## Cd2STe (P-4m2), -0.75% biaxial strain in the (001) plane
HSE06@PBE results
theoretical minimum direct energy gap: 1.212 eV

## B1 lead telluride
DFT (PBE) results
cell volume per atom: 35 A^3/atom
measured: volume = 33.73 Å³/atom (diffraction)